{"formula": "ordered Hf₀.₅Ti₀.₅O₂", "sg": "P4/nbm, #125", "xc": "MACE-MPA-0 (machine-learned potential)", "formation energy from the elements [eV atom⁻¹]": -3.4, "experiment": "HfTiO4 (orthorhombic alpha-PbO2 type, disordered, Pbcn): formation enthalpy = -2034 kJ/mol, or -3.513 eV/atom (powder, 298 K, oxide-melt solution calorimetry with tabulated oxide enthalpies)"}